| compound | space group | case | theory | remark | result | measured |
|---|---|---|---|---|---|---|
| Ge2SeS | - | 2D sheet | DFT-LDA | - | IP 4.5 eV | - |
| Sn5SiC6 | P31m | - | PBE+D3 | - | me* 0.17 mₑ | - |
| CuPt-type Ga2AsSb | - | - | DFT (PBEsol) | doubtful | density of electronic states g(E) within roughly 0.4 eV on either side of the Fermi level 0.042 states/eV per atom | - |
| delta-WN | - | (11-20)-oriented surface, 10.0 Å film | PET-OMAD-S (machine-learned potential) | - | surface formation energy 1.9 J/m² | - |
| monoclinic AlNbO4 | C2/m | (001) surface, 18.5 Å film | DFT (PBEsol) | - | conduction band minimum below the vacuum level 3.7 eV | - |
| CsBiF6 | R-3 | (11-20)-oriented surface, 12.4 Å film | PBE+D3(BJ) | - | conduction band minimum below the vacuum level 6.9 eV | - |
| α-Zr | P63/mmc | (0001) surface, 15.5 Å film | DFT (PBE) | - | average nearest-neighbor distance 3.097 Å; film thickness (nucleus to nucleus) 12.69 Å; shortest interatomic distance d_min 3.055 Å | - |
| ZrAsBr | P3m1 | sheet, 1 layer | vdW-DF-cx | doubtful | IP 6.2 eV | - |
| Si3N4 | - | (0001) slab, about 7 Å thick, with Sb for the outermost N | DFT (PBEsol) | - | conduction band minimum below the vacuum level 3.8 eV | - |
| InAl3P2Sb2 | Pmm2 | - | PET-MAD-S 1.6 (machine-learned potential) | - | transverse wave speed cT in a polycrystalline solid 2.797 km s⁻¹; Debye temperature from elastic wave velocities 313.4 K | - |
| fcc Pd | - | (111)-oriented surface, 17.9 Å film | revPBE | - | workfunction 5.0 eV | work function 5.68 eV (single crystal, (111) face, photoelectron threshold yield in ultrahigh vacuum) |
| SrLi4CTe | R3m | (11-20)-oriented surface, 8.5 Å film | DFT (PBE) | doubtful: the cells may differ in a second way, such as a distortion that only some of them made, so their differences needn't come from the stated change | workfunction 2.7 eV | - |
| RhCo2 | Immm | (010)-oriented surface, 7.2 Å film | DFT-LDA | doubtful: it includes the strain energy of another functional's geometry | surface formation energy 3.0 J/m² | - |
| RhCo | P-6m2 | - | DFT (r2SCAN) | doubtful: it includes the strain energy of another functional's geometry | formation energy from the elements 0.0 eV per atom | - |
| epsilon-InSe | P-6m2 | Bi substituting for Se (site 2 of 2), 1 in 16 | DFT-LDA | doubtful | total spin magnetic moment of the cell 0.000 Bohr magnetons; highest spin moment of any atom 0.000 Bohr magnetons | - |
| monoclinic Bi2Pd | - | (110)-oriented surface, 8.2 Å film | DFT (PBE) | - | density of electronic states g(E) within roughly 0.2 eV on either side of the Fermi level 0.487 states/eV per atom | - |
| Mg3AlBS6 | Pmn21 | - | PET-MAD-S 1.6 (machine-learned potential) | - | bulk modulus B0 53 GPa | - |
| α-CsCl | Pm-3m | (110) surface, 11.5 Å film | revPBE | - | calculated smallest valence-to-conduction band gap at the same k-point 4.416 eV | bulk CsCl (Pm-3m): band gap 8.2 eV |
| Cd8S4Se3Te | Pm | neutral Te antisite on the Cd site (Te(Cd)) (site 3 of 8), 32-atom cell | PBE0@PBE | - | calculated max. energy gap near EF 1.496 eV; calculated energy separation between the highest filled and lowest empty states 1.496 eV | - |
| AlS | - | Sn incorporated on the Al sublattice (Sn(Al)) in a sheet, 1 in 18 | DFT-LDA | doubtful | workfunction 4.4 eV | - |
| Cd2ZnSSe2 | Cm | (010)-oriented surface, 8.4 Å film | RPBE | - | conduction band minimum below the vacuum level 4.1 eV | - |
| Mg4Se3Te | Cm | neutral vacant Mg site (Va(Mg)) (site 2 of 4), 32-atom cell, from the pure elements | MACE-MPA-0 (machine-learned potential) | - | E_f 3.0 eV | - |
| Pb6Te2SeS3 | C2/m | - | PET-OMAD-S (machine-learned potential) | - | cell volume per atom 29 A^3/atom | - |
| Cs2FI | P4/mbm | - | SCAN | doubtful: it includes the strain energy of another functional's geometry | formation energy from the elements -2.3 eV per atom | - |